Computed values

compound & symmetry & case & expt. & theory & remark & result \\
\hline
1T-PdTe2 & - & pressurized to 3 GPa & - & DFT (PBE) & - & change in volume -4.706 % \\
RhCd2 & P4/mmm & +1.6% biaxial strain in the (001) plane & - & WC & - & volume 20.7 Å³ per atom \\
Al4CuRu & P4/mmm & - & - & PET-OMAD-S (machine-learned potential) & - & volume 16.3 Å³ per atom \\
NbHf5C3N3 & P3m1 & ε_biax = +1% in the (0001) plane & - & DFT (PBE) & - & computed band gap 0.00 eV \\
Hf3Ru2CoAs3 & Amm2 & - & - & MACE-MPA-0 (machine-learned potential) & - & volume 15.9 Å³ per atom \\
ordered Ba0.5Sr0.5ZrO3 & P4/mmm & ε_biax = -1.6% in the (110) plane & - & DFT (PBEsol) & - & hole mass (harmonic mean over directions) 1.226 m_e \\
wurtzite Si0.5Ge0.5 & P63mc & ε_[1-100] = +2%, uniaxial & Si0.5Ge0.5 (diamond-type random alloy, Fd-3m): highest zone-centre phonon = 490 cm⁻¹ (film, 300 K, Raman scattering) & DFT (r2SCAN) & without LO-TO splitting & highest zone-center phonon 410 cm⁻¹ \\
Hf4C3N & R-3m & - & - & WC & - & computed band gap 0.00 eV \\
half-Heusler ZnLiN & - & ε_biax = +0.8% in the (110) plane & - & PBE+D3 & - & energy relative to the unstrained cell 1.315 meV/atom; mean in-plane stress, positive in tension 2.459 GPa \\
Sn3Pb2Si & P3m1 & - & - & MACE-MPA-0 (machine-learned potential) & without LO-TO splitting & highest zone-center phonon 279 cm⁻¹ \\
Ti3SrBa2O9 & P-3m1 & - & - & WC & - & computed band gap 1.78 eV \\
TiSiO4 & P2 & - & - & DFT (r2SCAN) & - & formation energy -3.07 eV per atom \\